DFT results

Crystal & Symmetry & System & measured & Method & Result \\
\hline
PbSnS2 & Amm2 & +1% biaxial strain in the (001) plane & unstrained PbSnS2 (Pnma): optical gap = 1.05 eV & r²SCAN+rVV10 & computed energy band gap 0.94 eV \\
D1a MoNi₄ & - & ε_biax = -1% in the (110) plane & unstrained MoNi4 (I4/m): band gap = 0 eV (metallic, no gap) & mBEEF & computed energy band gap 0.00 eV \\
Au1 Cu1 Ni2 Sn4 & P312, #149 & - & - & r²SCAN+rVV10 & cell volume per atom 18.4 A^3/atom \\
paramelaconite (Cu₄O₃) & - & - & ordered moment = 0.46 μB (for Cu, on Cu²⁺, the only magnetic site, by neutron diffraction, on a natural single crystal) & DFT (PBEsol) & DOS within ~0.4 eV of EF 0.443 states/eV per atom; spin polarization near EF 3.53 %; max. atomic spin moment ms 0.261 Bohr magnetons \\